Computed values

Al2Bi3Ga [Imm2, #44], (010) facet, 13.5 Å thin film
functional: revPBE
ionization potential (IP): 3.94 eV

tantala [Cmmm, #65], (010) facet, 19.5 Å thin film
functional: HSE06@PBE
ionization potential (IP): 6.83 eV

ordered HfTe0.25S1.75, two-dimensional structure
functional: revPBE
ionization potential (IP): 5.70 eV

hafnium silicate [F-43m, #216], (110) facet, 11.7 Å thin film
functional: r²SCAN
ionization potential (IP): 5.63 eV

ordered Sc0.5Al0.5N, (11-20)-oriented film, t_film ≈ 8 Å, surface ∥ parent {110}_cubic, outermost Al → In
functional: GGA-PBEsol
ionization potential (IP): 3.68 eV

antimony triselenide [Pnma, #62], two-dimensional structure, 1L
functional: LDA
ionization potential (IP): 5.21 eV
measured: Sb2Se3 (orthorhombic, Pbnm setting, Pnma): ionisation energy 5.13 eV ((100) face, XPS valence band edge and secondary electron cut-off)

orthorhombic tridymite (silica) [C222_1, #20], (110) facet, 13.2 Å thin film
functional: HSE06@PBE
ionization potential (IP): 7.86 eV
measured: SiO2 (amorphous): ionisation energy 9.4 eV

cubic scandium nitride, (001) facet, 6.8 Å thin film
functional: GGA-PBEsol
ionization potential (IP): 3.56 eV

In6SSe5 [Cm, #8], two-dimensional structure, 1L
functional: rev-vdW-DF2
remark: doubtful
ionization potential (IP): 6.25 eV

aluminum arsenide, (110)-oriented film, thickness ≈ 8 Å
functional: BLYP
ionization potential (IP): 5.16 eV

3C-silicon carbide, (110) facet, film thickness: 15.4 Å, termination: H
functional: HSE06@PBE
ionization potential (IP): 5.65 eV

argutite (germania), (100) facet, 4.4 Å thin film
functional: HSE06
ionization potential (IP): 9.89 eV